Calculated properties

PdTa (P4/nmm), -1% uniaxial deformation along [100] by DFT (PBEsol) => volume 16.1 Å³/atom
AuWBa2O6 (C2/m) by DFT (PBEsol) => volume 14.9 Å³/atom
RuTa7 (I4/mmm) by DFT (r2SCAN) => volume 17.3 Å³/atom
RhTiLiGe (F-43m) by hybrid DFT (HSE06) => volume 13.4 Å³/atom
Zr4VN5 (R-3m) by DFT (PBEsol) => volume 11.1 Å³/atom
AlIn3P3As (P3m1) by r²SCAN+D4 => volume 24.7 Å³/atom
GaInSSe2 (P3m1) by rev-vdW-DF2 => volume 23.2 Å³/atom
Au2In2SnSb (R3m) by hybrid DFT (HSE06) => volume 24.8 Å³/atom
Pb2Si5C4Ge3 (R3m), under 1 GPa pressure by MACE-MPA-0 (machine-learned potential) => volume 16.5 Å³/atom
ZnCdSe2 (P3m1), -2.4% biaxial strain parallel to (0001) by PET-OMat-S+D3(BJ) (machine-learned potential) => volume 24.8 Å³/atom
Ti2ScSrBa2O9 (P-3m1) by hybrid DFT (HSE06) => volume 13.0 Å³/atom
In2NiLu (Cmcm) by AM05 => volume 19.4 Å³/atom
Heusler GaMnCo2, +3.6% biaxial strain parallel to (001) by DFT (PBEsol) => volume 11.5 Å³/atom
Sn2Ni3CoY4 (Cm), -0.5% biaxial strain parallel to (010) by DFT (r2SCAN) => volume 20.1 Å³/atom
Hf2ZrO (Cc), +0.5% biaxial strain in the (001) plane by r²SCAN+D3(BJ) => volume 17.3 Å³/atom
Al4In2N3As3 (Cm) by DFT (r2SCAN) => volume 17.5 Å³/atom
Rh8V (I4/mmm) by DFT (r2SCAN) => volume 13.6 Å³/atom
Ta3TiRh4Cu16 (P-43m), at 4 GPa by SevenNet-l3i5 (machine-learned potential) => volume 12.6 Å³/atom
xenon (Xe) (P6_3/mmc), under 2 GPa pressure by PET-MAD-S 1.6+D3(BJ) (machine-learned potential) => volume 47.3 Å³/atom
Rb2CrCl2Br2 (I4/mmm), spins alternating (001) planes by DFT (PBEsol) => volume 29.3 Å³/atom
YTaGe (P4/nmm) by DFT (PBEsol) => volume 20.5 Å³/atom
Ag2SrS2 (P-3m1) by MS0 => volume 22.4 Å³/atom
ZrTi3S3Se5 (Cm) by r²SCAN+D3(BJ) => volume 21.8 Å³/atom
W4S4Te3Se (Cm), -2.4% uniaxial deformation along [010] by rev-vdW-DF2 => volume 20.6 Å³/atom
Sr2Ru2CP2 (C2/m) by PET-OMat-S (machine-learned potential) => volume 19.2 Å³/atom
Sc4AsTeSeS (Imma), Imma configuration, 100% heteroatomic pairs by DFT (PBEsol) => volume 20.1 Å³/atom
Mo3GeSi5 (I4mm), -1% biaxial strain parallel to (110) by PET-OMAD-S (machine-learned potential) => volume 13.3 Å³/atom
PbGaPt2Ca (P4/nmm) by DFT (PBEsol) => volume 20.7 Å³/atom
Ta3Ti (Fm-3m) by hybrid DFT (HSE06) => volume 17.8 Å³/atom
Fe2SrBa3S9 (P3m1) by DFT (r2SCAN) (remark: not the ground state) => volume 25.7 Å³/atom
Na2K3Br5 (I4/mmm) by DFT (r2SCAN) => volume 32.5 Å³/atom
CuNaSe (Cmme) by MACE-MPA-0 (machine-learned potential) (remark: doubtful: it relaxed to a cell whose proportions differ from the given one's by over 8%) => volume 25.4 Å³/atom [measured: CuNaSe (P4/nmm): volume 19.11 Å³/atom (diffraction)]